compound; space group; case; lab value; functional; remark; result
GaAl2P3; Imm2; tin substitutional on gallium, under -2% of biaxial strain in the (100) plane ({110} on the underlying cubic axes), 1 in 5; -; PBEsol+D3; -; "calculated largest gap near EF 0.887 eV; calculated energy gap between occupied and unoccupied states 0.000 eV"
MgZn4S4Se; R3m; -; -; HSE06@PBE; -; "calculated largest gap near EF 2.718 eV; calculated energy gap between occupied and unoccupied states 2.718 eV"
zinc-blende AlSb; -; neutral missing aluminum atom, 54-atom cell; undoped AlSb (F-43m): band gap = 1.6 eV (300 K); DFT-PBEsol; -; "calculated largest gap near EF 0.972 eV; calculated energy gap between occupied and unoccupied states 0.000 eV"
ordered Sn0.1Si0.4Ge0.5; Cm; -; -; DFT-PBE; -; "calculated largest gap near EF 0.327 eV; calculated energy gap between occupied and unoccupied states 0.327 eV"
Ga3AlO6; R3; -; Al0.5Ga1.5O3 (alloy, monoclinic beta, C2/m): band gap = 5.15 eV (film, XPS energy loss onset); PBE0@PBE; -; "calculated largest gap near EF 5.405 eV; calculated energy gap between occupied and unoccupied states 5.405 eV"
wurtzite AlN; P63mc; under -0.5% of biaxial strain in the (0001) plane; unstrained AlN (2H, P63mc): band gap = 6.2 eV (direct); DFT-PBE; -; "calculated largest gap near EF 4.286 eV; calculated energy gap between occupied and unoccupied states 4.286 eV"
ordered AlAs0.5Sb0.5; R3m; tellurium substitutional on antimony, 1 in 7; -; DFT-PBE; -; "calculated largest gap near EF 0.519 eV; calculated energy gap between occupied and unoccupied states 0.000 eV"
ordered Hf0.5Zr0.5O2; Pc; fluorine substitutional on oxygen (site 4 of 4), 6.25% F; -; DFT-PBE; -; "calculated largest gap near EF 3.767 eV; calculated energy gap between occupied and unoccupied states 0.000 eV"
ZnAl6SiN8; Pm; neutral missing aluminum atom (site 1 of 4), 32-atom cell; -; r²SCAN0; doubtful; calculated largest gap near EF 2.232 eV
Zn3S2Se; P21; phosphorus substitutional on sulfur (site 1 of 2), 1 in 8; -; SCAN; -; "calculated largest gap near EF 1.940 eV; calculated energy gap between occupied and unoccupied states 0.000 eV"
ZnGeN2; R-3m; -; ZnGeN2 (Pna21): band gap = 3.4 eV (direct); HSE06@PBE; -; "calculated largest gap near EF 1.866 eV; calculated energy gap between occupied and unoccupied states 1.866 eV"
CdZnIn4O8; F-43m; neutral missing oxygen atom (next to 1 Cd and 3 In), 28-atom cell; -; PBE0@PBE; -; "calculated largest gap near EF 1.788 eV; calculated energy gap between occupied and unoccupied states 1.788 eV"
TaNbO5; Pmm2; -; -; HSE06@PBE; -; "calculated largest gap near EF 3.526 eV; calculated energy gap between occupied and unoccupied states 3.526 eV"
LiHS; Ama2; -; -; PBE+rVV10L; -; "calculated largest gap near EF 3.331 eV; calculated energy gap between occupied and unoccupied states 3.331 eV"
LiP5; Pna21; silicon substitutional on phosphorus (site 5 of 5), 1 in 20; -; DFT-HSE06; doubtful; "calculated largest gap near EF 0.992 eV; calculated energy gap between occupied and unoccupied states 0.992 eV"
Ga3Al2N5; Cm; neutral Al-on-Ga antisite (site 3 of 3), 30-atom cell; Al0.4Ga0.6N (alloy, wurtzite, P63mc): band gap = 4.22 eV (film, 295 K, optical transmission); DFT-PBEsol; -; "calculated largest gap near EF 2.644 eV; calculated energy gap between occupied and unoccupied states 2.644 eV"
C; -; F substituting for C in a sheet, 1 in 32; -; DFT-HSE06; doubtful: the step to a band edge, which was taken from another method's bands, may not hold here; "calculated largest gap near EF 1.609 eV; calculated energy gap between occupied and unoccupied states 1.609 eV"
SrBi2O6; P-31m; -; optical gap = 2.0 eV (diffuse reflectance); DFT-r2SCAN; -; "calculated largest gap near EF 1.666 eV; calculated energy gap between occupied and unoccupied states 1.666 eV"
ScYAlN3; P3m1; -; -; DFT-HSE06; -; "calculated largest gap near EF 1.274 eV; calculated energy gap between occupied and unoccupied states 1.274 eV"
ZrSSe; P1; indium substitutional on zirconium (next to 3 S and 3 Se), 1 in 12; undoped ZrSSe (alloy, P-3m1): band gap = 1.32 eV (optical absorption); rVV10; -; "calculated largest gap near EF 0.604 eV; calculated energy gap between occupied and unoccupied states 0.000 eV"
SnSi5C6; Cm; boron substitutional on carbon (site 5 of 6), 8.33% B; -; DFT-PBEsol; -; "calculated largest gap near EF 1.557 eV; calculated energy gap between occupied and unoccupied states 0.000 eV"
Sn2S3Se; P3m1; F substituting for S (site 6 of 6), 1 in 18; -; PBE0; doubtful; "calculated largest gap near EF 0.835 eV; net μ_spin per cell 0.500 Bohr magnetons; max. atomic spin moment ms 0.053 Bohr magnetons"
pyrochlore La2Ti2O7; -; -; La2Ti2O7 (monoclinic perovskite, P21): band gap = 3.8 eV; AM05; -; "calculated largest gap near EF 2.898 eV; calculated energy gap between occupied and unoccupied states 2.898 eV"
ilmenite-type ZnSnO3; R-3; indium substitutional on zinc, 12.5% In; undoped ZnSnO3 (R-3): band gap = 3.7 eV (powder, optical absorption); DFT-PBEsol; -; "calculated largest gap near EF 1.177 eV; calculated energy gap between occupied and unoccupied states 0.000 eV"
Cd6S3Se2Te; P3m1; neutral selenium antisite on the sulfur site (site 2 of 3), 36-atom cell; -; DFT-HSE06; -; "calculated largest gap near EF 0.711 eV; calculated energy gap between occupied and unoccupied states 0.711 eV"
Sn3SSe5; P3m1; neutral missing selenium atom (site 1 of 5), 36-atom cell; undoped Sn3SSe5 (alloy, P-3m1): optical gap = 1.41 eV (300 K, piezoreflectance); r²SCAN+rVV10; -; "calculated largest gap near EF 0.433 eV; calculated energy gap between occupied and unoccupied states 0.433 eV"
ordered CdS0.5Te0.5; P3m1; neutral missing cadmium atom (next to 3 S and 1 Te), 36-atom cell; -; DFT (LDA); -; "calculated largest gap near EF 0.398 eV; calculated energy gap between occupied and unoccupied states 0.000 eV"
WMo3S6Se2; Pm; bismuth substitutional on sulfur (site 1 of 6), 8.33% Bi; -; DFT (LDA); -; "calculated largest gap near EF 0.632 eV; calculated energy gap between occupied and unoccupied states 0.000 eV"
BaSrTi2O6; P4mm; -; Ba0.5Sr0.5TiO3 (alloy, Pm-3m): optical gap = 3.2 eV (film, spin-coated at 8000 rpm on Si(100), annealed 850 C, reflectance Tauc plot); DFT-PBE; -; "calculated largest gap near EF 1.798 eV; calculated energy gap between occupied and unoccupied states 1.798 eV"
Ga2S2Te; I41md; neutral Li interstitial, 30-atom cell; -; vdW-DF-cx; -; "calculated largest gap near EF 1.832 eV; calculated energy gap between occupied and unoccupied states 0.000 eV"
ordered Ge0.5Si0.5O2; I-4; -; -; DFT-PBE; -; "calculated largest gap near EF 4.552 eV; calculated energy gap between occupied and unoccupied states 4.552 eV"
In2Al2AsSb3; Pmm2; neutral arsenic antisite on the aluminum site (next to 2 As and 2 Sb), 32-atom cell; -; HSE06@PBE; -; "calculated largest gap near EF 0.793 eV; calculated energy gap between occupied and unoccupied states 0.793 eV"